Calculated properties

| Compound | Space group | Case | expt. | Method | Remark | Result |
|---|---|---|---|---|---|---|
| La2Cu3MnGe4 | C222 | Ge-site Si (site 1 of 3), 1 out of 12 | - | PBEsol+DMFT | - | largest local d moment surviving at long times in the paramagnet 3.436 μ_B; instantaneous d-shell moment (maximum over sites) 3.606 μ_B |
| ScNbO4 | C2/c | (010) surface, 10.5 Å film | - | r²SCAN+D3(BJ)-ATM | doubtful: the cells may differ in a second way, such as a distortion that only some of them made, so their differences needn't come from the stated change | surface energy per unit area 1.24 J m⁻² |
| cadmium silicon diphosphide chalcopyrite | - | - | - | PET-OMAD-S (machine-learned potential) | - | cell volume per atom 20.9 A^3/atom |
| SnPt3S4Se4 | P3m1 | neutral Sn-on-Pt antisite (site 2 of 3), supercell size: 36 atoms | - | sX-LDA | - | calculated largest energy gap near the Fermi level 0.292 eV; calculated E_LUMO − E_HOMO 0.292 eV |
| Sr2MnCu3As4 | P-4m2 | As-site Sb (site 2 of 3), 1 out of 16 | - | r²SCAN | not the ground state | substitution energy E_sub 0.57 eV |
| KMo3Te3 | P6_3/m | - | - | HSE | - | formation energy per atom -0.59 eV atom⁻¹ |
| elemental silicon | - | - | volume = 20.02 Å³/atom (298 K, diffraction) | GGA-PBEsol | - | cell volume per atom 20.1 A^3/atom |
| Mg2Al3GaGe2N8 | Cm | - | - | GGA-PBEsol | - | strong-absorption onset (α = 10 μm⁻¹) 3.750 eV; R at 589 nm 17.52 %; n(589 nm) 2.436; imaginary part of the refractive index at 589 nm 0.091; n(193 nm) 2.795; imaginary part of the refractive index at 193 nm 1.320 |
| Ta2TiC3 | Pmmm | neutral Ti-on-Ta antisite (site 2 of 3), supercell size: 48 atoms | - | r²SCAN | - | average outward breathing displacement of the defect's nearest neighbours -0.011 Å; maximum host-atom displacement 0.019 Å |
| (100) Zr2Rh2Au surface | P4/mbm | slab thickness = 7.3 Å | - | PET-OMAD-S (machine-learned potential) | doubtful: the cells may differ in a second way, such as a distortion that only some of them made, so their differences needn't come from the stated change | surface energy per unit area 1.93 J m⁻² |
| PtPd3Ag2 | - | (001)-oriented film, film thickness ~8 Å, plane indexed on the ordered lattice | - | HSE | - | electronic density of states near the Fermi level (within about 0.2 eV) 0.601 states/eV per atom |
| Ag3Cu | - | (0001)-oriented film, t ≈ 9 Å, outermost Ag atoms replaced with Zn | - | r²SCAN | - | electronic density of states near the Fermi level (within about 0.2 eV) 0.369 states/eV per atom |
| Ge5Si | C2/m | - | - | HSE | - | calculated largest energy gap near the Fermi level 0.931 eV; calculated E_LUMO − E_HOMO 0.931 eV |
| (001) Cs2AgCl surface | Cmcm | slab thickness = 14.6 Å | - | HISS | doubtful: the gap is so narrow that the bands may be crossed or inverted | calculated band gap 0.09 eV |
| Pb2CdS3 | Immm | - | - | r²SCAN | - | hole conductivity effective mass (directional harmonic mean) 0.297 mₑ |
| ordered Ta0.25Nb0.75Co3 | Im-3m | - | - | MACE-MPA-0 (machine-learned potential) | - | Hill shear modulus 111.4 GPa; Hill-averaged Young's modulus 288.8 GPa; largest normal-mode wavenumber at the simulation cell's Brillouin-zone center 258.8 cm^-1; enthalpy of mixing ΔH_mix from the Pm-3m end members TaCo3 and NbCo3 -2.673 meV/atom; VRH Poisson's ratio 0.297; aggregate compressional wave velocity V_P 6.221 km s⁻¹ |
| Cr5Rh | P4/mmm | Mo substituting for Cr (13-fold site), 1 in 20 | - | GGA-PBEsol | - | electronic density of states near the Fermi level (within about 0.4 eV) 1.079 states/eV per atom; spin polarization ratio near the Fermi energy 5.50 %; total spin magnetic moment of the cell 2.988 μ_B; largest on-site spin moment 0.510 μ_B |
| Mg12Zn2In3Ga | P-6 | - | - | HSE | - | electronic density of states near the Fermi level (within about 0.4 eV) 0.344 states/eV per atom; enthalpy of mixing ΔH_mix from the P-62m end members Mg6ZnGa2 and Mg6ZnIn2 0.862 meV/atom |
| Hf2Zr3C2N3 | R3m | C-site F (next to 3 Hf and 3 Zr), 1 out of 8 | - | r²SCAN+SOC | doubtful: it includes the strain energy of another functional's geometry | substitution energy E_sub -1.59 eV |
| Zr2Ag4Zn3 | Fmmm | - | - | SevenNet-l3i5 (machine-learned potential) | - | lowest optical phonon frequency at Γ (imaginary shown as negative) 47.35 cm^-1 |
| YRuP | P-62m | neutral P vacancy defect (next to 3 Ru and 6 Y), supercell size: 27 atoms | - | LDA | - | electronic density of states near the Fermi level (within about 0.4 eV) 0.504 states/eV per atom |
| TiSn3S4Se4 | Pm | Sn-site Al (site 3 of 3), 1 out of 6 | - | vdW-DF2 | doubtful: it includes the strain energy of another functional's geometry | substitution energy E_sub -1.23 eV |
| RhCu2Zn5 | C2/m | neutral Rh vacancy defect, 32-atom cell, chemical potentials of the pure elements | - | HSE | doubtful: it includes the strain energy of another functional's geometry | energy of formation 1.95 eV |
| hexagonal close-packed nickel | - | Ir substitutional, 6.25% Ir doping | - | GGA-PBEsol | - | lattice parameter a 2.471 Å; c-axis length 4.044 Å; average distance from the dopant site to its 12 nearest neighbors 2.494 Å; ΔV/V (per-atom volumes) 2.696 % |
| Cs2AgVS4 | Fddd | - | volume = 30.87 Å³/atom (diffraction) | r²SCAN | - | cell volume per atom 31.6 A^3/atom |
| (101) Sr2PdGa10 surface | I4/mmm | slab thickness = 8.6 Å | - | r²SCAN | - | electronic density of states near the Fermi level (within about 0.2 eV) 0.390 states/eV per atom |
| Li2H6SO3 | Amm2 | - | - | HSE06+D3 | - | nearest-neighbor distance averaged over S atoms 2.080 Å |
| FeCoNi5Pt | Immm | - | - | GGA-PBEsol | - | cell volume per atom 11.2 A^3/atom |
| β-W-type Nb3In | - | In-site Ti, 1 out of 8 | - | r²SCAN | - | substitution energy E_sub -0.32 eV |
| FePt2Ga | I4/mmm | (100) surface, 7.8 Å film | - | GGA-PBEsol | - | electronic density of states near the Fermi level (within about 0.2 eV) 0.841 states/eV per atom; largest on-site spin moment 3.144 μ_B |
| Pb5SnS5Se | Pm | neutral S vacancy (site 3 of 5), 24-atom cell, from the pure elements | - | GGA-PBEsol | - | energy of formation 2.10 eV |
| Sc4Ge3 | I-43d | - | - | rVV10 | - | electronic density of states near the Fermi level (within about 0.4 eV) 0.546 states/eV per atom |